First-principles data

* CdS (space group P63mc): r²SCAN hole effective mass m_h* harmonically averaged over directions 0.351 m_0 [measured: CdS (wurtzite, P63mc): hole mass 0.8 m_e]
* NiSi2 (space group Fm-3m): r²SCAN total DOS at the Fermi energy 0.268 states/eV per atom, Fermi-surface average of v_F 6.619 10⁵ m/s, arithmetic mean of the Voigt and Reuss shear moduli 59.53 GPa, Young's modulus (Voigt–Reuss–Hill average) 159.3 GPa, c11 207.4 GPa, c12 141.9 GPa
* fluorite CdF₂ (space group Fm3̄m): LDA atomic volume 12.5 Å³/atom [measured: volume 13.03 Å³/atom (diffraction)]
* In₃GaP₃As (space group R3m): PBEsol unit-cell parameter a 4.115 Å, cell length c 40.47 Å, mass density 4.885 g/cm³, average nearest-neighbor distance ⟨d_NN⟩ 2.488 Å, shortest center-to-vertex distance in the P coordination polyhedron 2.356 Å, largest P–ligand distance in the first coordination shell 2.547 Å
* HfZrO₄ (space group Cmmm): optB86b-vdW (remark: doubtful: it includes the strain energy of another functional's geometry) ΔE_f -3.70 eV atom⁻¹
* Bi₂SeTe₂, two-dimensional crystal: HSE06 valence band maximum below the vacuum level 5.93 eV
* Ge₂SSe (space group C2/m): PBE (remark: doubtful: it includes the strain energy of another functional's geometry) ΔE_f -0.18 eV atom⁻¹
* cubic AlBiO₃, at p = 10 GPa: PBEsol+D3 calculated energy gap 1.67 eV
* V₂Nb₂MoC₅ (space group R3̄m): MACE-MPA-0 (machine-learned potential) arithmetic mean of the Voigt and Reuss shear moduli 165.2 GPa, Young's modulus (Voigt–Reuss–Hill average) 423.5 GPa, c11 537.8 GPa, c12 192.6 GPa, c13 247.6 GPa, c33 455.8 GPa
* ZrPtS4 (space group P2/m): LDA (remark: doubtful: it includes the strain energy of another functional's geometry) ΔE_f -1.00 eV atom⁻¹
* Hg₃S₂Te (space group I4/mmm): LDA mass density 9.927 g/cm³, average nearest-neighbor distance ⟨d_NN⟩ 2.645 Å, unit-cell parameter a 4.003 Å, cell length c 16.57 Å, ⟨d_NN⟩ (Hg site, 6-fold coordination) 2.808 Å
* Pb₂HfSnO₆ (space group Amm2): MACE-MPA-0 (machine-learned potential) atomic volume 14.4 Å³/atom